Calculated properties

Compound & Space group & Case & Theory & Remark & top zone-centre optical mode [cm⁻¹] & measured \\
\hline
B2PSb & C2/m & - & DFT (r2SCAN) & without LO-TO splitting & 454 & - \\
BaIrRhO6 & P312 & -0.5% uniaxial strain along [0001] & SevenNet-0 (machine-learned potential) & without LO-TO splitting & 594 & - \\
La₂YO₃ & P-3m1, #164 & (0001) plane strained biaxially by +1.2% & hybrid DFT (HSE06) & without LO-TO splitting & 378 & - \\
W₂Mo₂S₇Se & P3m1, #156 & (0001) plane strained biaxially by -1.5% & GFN1-xTB (tight binding) & doubtful: it relaxed to a cell whose proportions differ from the given one's by over 8%; without LO-TO splitting & 454 & - \\
YAg₂Zn₂ & I4/mmm, #139 & (110) plane strained biaxially by +1.2% & DFT (r2SCAN) & without LO-TO splitting & 221 & - \\
RuSn & P6₃/mmc, #194 & - & hybrid DFT (HSE06) & without LO-TO splitting & 202 & - \\
VSi₅C₆ & P3m1, #156 & - & PET-OMat-S (machine-learned potential) & without LO-TO splitting & 881 & - \\
TaS₂ & R-3m, #166 & shear strain of +2.25% between the [11-20] and [1-100] directions & r2SCAN+D3(BJ) & without LO-TO splitting & 383 & unstrained TaS2 (2H, P63/mmc): highest zone-centre phonon 404 cm⁻¹ (single crystal, 300 K, Raman spectroscopy) \\
CsSbO₂ & C2/c, #15 & - & PET-OMAD-S (machine-learned potential) & without LO-TO splitting & 593 & - \\
TaWTi₂C₄ & Pmm2, #25 & - & PET-OMat-S (machine-learned potential) & without LO-TO splitting & 700 & - \\
BaSrHf3Se8 & Cm & on the lattice of BaSrHf3S8 & DFT (r2SCAN) & without LO-TO splitting & 245 & - \\
Cr3WSb8 & P422 & -3.6% biaxial strain in the (110) plane, other dimensions held & DFT (PBEsol) & without LO-TO splitting & 261 & - \\